First-principles data

Task: estimate the DFT-PBE result for orthorhombic lanthanum scandate.
Answer: electron effective mass 1.33 mₑ

Task: estimate the DFT-PBEsol result for ordered HgS₀.₅Se₀.₅ (P-4m2) (ε = +1% along [001], all other strain components zero).
Answer: lowest zone-center optical phonon frequency (negative if imaginary) 20.22 cm-1

Task: estimate the PBEsol+D3(BJ) result for InGa6AlN8 (Cm) (+1.5% uniaxial strain along [100]).
Answer: electron effective mass 0.16 mₑ

Q: What does DFT-PBEsol give for ordered In₀.₄Ga₀.₆P₀.₄As₀.₆ (Cm)?
A: The electron effective mass is 0.03 mₑ.

Task: estimate the GW (G0W0@PBE) result for lead metastannate (PbSnO₃) (Amm2).
Answer: computed band gap 2.0 eV
Measurements on PbSnO3 (Fd-3m) find a band gap of 2.8 eV (powder, UV-vis diffuse reflectance).

Q: What does DFT-PBE give for ordered Sc₀.₄In₀.₂Ga₀.₄N (R-3m) ((0001) biaxial strain, ε = +2.25%)?
A: The strain energy is 14.86 meV per atom and the ⟨σ∥⟩ (tension positive) is 9.274 GPa.

Task: estimate the DFT-r2SCAN result for InAlO3 (I4/mcm).
Answer: electron effective mass 0.25 mₑ

Q: What does DFT-PBEsol give for GeSc₂Se₂Te₂ (Imm2) (uniaxially strained by -1% along [010])?
A: The longest Sc bond length in the first coordination shell is 2.911 Å and the mean lateral strain ε_lat is 0.107 %.

Task: estimate the PW91 result for a two-dimensional crystal of CaSn₃O₄ (biaxial strain ε∥ = +3%).
Answer: computed band gap 2.0 eV

Task: estimate the DFT-PBE result for HfZr4TiN6 (Cm) (-3.6% biaxial strain in the (100) plane).
Answer: longest Zr bond length in the first coordination shell 2.392 Å and out-of-plane strain normal to (100) 3.409 %

Q: What does SCAN give for Sr₂ZrNbO₆ (P4/mmm) (P4mm starting geometry) (remark: doubtful: it includes the strain energy of another functional's geometry)?
A: The E_f is -3.4 eV per atom.

Task: estimate the DFT-PBEsol result for palladium diantimonide (PdSb₂) (C2/c) ((001) biaxial strain, ε = -2.4%).
Answer: longest Pd bond length in the first coordination shell 2.582 Å and out-of-plane strain normal to (001) 2.761 %